First-principles data

- Ni6CoFe (P4/mmm): PET-OMat-S (machine-learned potential) volume 10.9 Å³ per atom
- Ge2ZrSiO6 (Pmm2): MACE-MPA-0 (machine-learned potential) volume 13.0 Å³ per atom
- BiRb6As (P4/mmm), external pressure of 4.5 GPa: PBE+D3(BJ) volume 32.6 Å³ per atom
- wurtzite AlSb: PBE volume 30.2 Å³ per atom [measured: AlSb (F-43m): volume = 28.86 Å³/atom (diffraction)]
- zincblende CdS (F-43m): PET-OMat-S (machine-learned potential) volume 26.1 Å³ per atom [measured: volume = 24.81 Å³/atom (diffraction)]
- TiZr3O8 (I-42m), +1% (110) biaxial strain: rigid-ion Morse (force field) volume 11.3 Å³ per atom
- Cu2CaSrO4 (I4/mmm), -0.5% (001) biaxial strain: CHGNet 0.3.0 (machine-learned potential) volume 12.7 Å³ per atom
- AgWK2Cl6 (Fm-3m): PET-MAD-S 1.6 (machine-learned potential) volume 26.5 Å³ per atom
- InTe (Fm-3m): LDA volume 28.4 Å³ per atom [measured: volume = 29.22 Å³/atom (diffraction)]
- Ta2Mg4Se9 (P-3c1): MACE-MPA-0 (machine-learned potential) volume 23.7 Å³ per atom
- Pt2IrPd3Ge3 (Pm): r²SCAN volume 15.4 Å³ per atom
- 9R Li, ε_[0001] = +1%, uniaxial: r²SCAN volume 20.5 Å³ per atom [measured: unstrained Li (R-3m): volume = 21.06 Å³/atom (20 K, diffraction)]
- rhombohedral Sb (R-3m): PBE volume 31.9 Å³ per atom [measured: volume = 30.20 Å³/atom (diffraction)]
- BaYMn2O5 (P4/mmm), -2.4% uniaxial strain along [001]: PBEsol (remark: not the ground state) volume 12.0 Å³ per atom [measured: unstrained BaYMn2O5 (P4/nmm): volume = 13.08 Å³/atom (diffraction)]
- Ni4PtCo5 (P3m1): PBEsol volume 11.1 Å³ per atom
- CuAl (P-6m2), ε_[1-100] = -1%, uniaxial: PBEsol volume 13.3 Å³ per atom [measured: unstrained CuAl (C2/m): volume = 14.03 Å³/atom (diffraction)]